Calculations on Ba₂CuHgS₄ (P4/mmm) with DFT-PBE (remark: doubtful) yield a DOS near EF (about ±0.4 eV) of 0.117 states/eV per atom. Calculations on neutral antisite Al on the Ga sublattice in GaAlP₂ (P4̄m2) (32-atom simulation cell, with respect to the elemental phases) with PBE+D3(BJ) (remark: doubtful: it includes the strain energy of another functional's geometry) yield an E_f of -0.39 eV. With r2SCAN+D4, we obtain for neutral H in an interstitial position in Bi₂O₂Se (I4/mmm) (25-atom simulation cell, with respect to the elemental phases) (remark: doubtful: it includes the strain energy of another functional's geometry) an E_f of 1.36 eV. With DFT-PBE, we obtain for a neutral Cd-site vacancy in CdZnSe₂ (P4̄m2) (32 atoms per supercell) (remark: doubtful: the moment doesn't fit the electron count, so bands are partly filled on this k-mesh) a calculated largest gap near EF of 1.198 eV and a calculated occupied-unoccupied gap of 0.000 eV. Measurements on undoped CdZnSe2 (alloy, F-43m) find a band gap of 2.1 eV (experimental value quoted from Adachi's 2009 compilation). With HSE03, we obtain for the (110) surface of ZnSnSb2 (I-42d) (8.9 Å film) a calculated bandgap of 0.38 eV. Measurements on bulk ZnSnSb2 (chalcopyrite, I-42d) find a band gap of 0.4 eV (298 K). Calculations on YInSc2Al2N6 (C2) with rev-vdW-DF2 (remark: doubtful: it includes the strain energy of another functional's geometry) yield a formation energy referenced to the Imm2 phases of YScAlN₃ and InScAlN₃ of -12.05 meV per atom. Calculations on CrSBr (Pmmn) with DFT-HSE06 yield a maximum local spin moment of 3.102 Bohr magnetons. As measured, it has an ordered moment of 3.09 μB (for Cr, at 1.8 K, by neutron diffraction, on a powder). With DFT (LDA), we obtain for the (010) surface of wurtzite-derived ZnSiN₂ (thickness t = 6.2 Å) (remark: doubtful: it includes the strain energy of another functional's geometry) a γ_surf of 2.54 J/m2. Calculations on the (010) surface of HfZrN2 (C2/m) (4.8 Å film) with PW91 yield a DOS near EF (about ±0.2 eV) of 0.663 states/eV per atom. With DFT-PBEsol, we obtain for a (100) film of TiNbO4 (about 10 Å thick ({110} on the underlying tetragonal axes)) a vacuum work function of 4.79 eV. With r2SCAN+rVV10, we obtain for SnBiSbTe₄ (R3m) an electron band mass of 0.14 m_0. Calculations on Co₂Ni₃Cu₂ (R3m) with DFT-PBE yield a lattice constant a of 2.501 Å, a cell length c of 43.33 Å, a density ρ of 8.938 g cm⁻³, an average nearest-neighbor distance of 2.488 Å and a minimum nearest-neighbour distance of 2.476 Å.